Simulation summary

compound  space group  system  theory  volume [Å³/atom]  observed
InAl₂BN₄  #111  at 10 GPa  r2SCAN meta-GGA  10  -
BaSr₇Au₄  #156  -  GGA-PBEsol  41  -
TiVGe  #46  -  optB86b-vdW  15  -
CrCu₃  #221  -  PET-OMat-S (machine-learned potential)  13  -
KRb₃Pt₂H₄  #115  -0.8% uniaxial strain along [100]  AM05  26  -
Cu₄AgIn  #65  -  OFR2  14  -
CaMgAgGa  F-43m  -  r2SCAN meta-GGA  21  -
CB₄Cl₆O  #160  -  HSE06+D3(BJ)  22  volume = 22.69 Å³/atom (292 K, diffraction)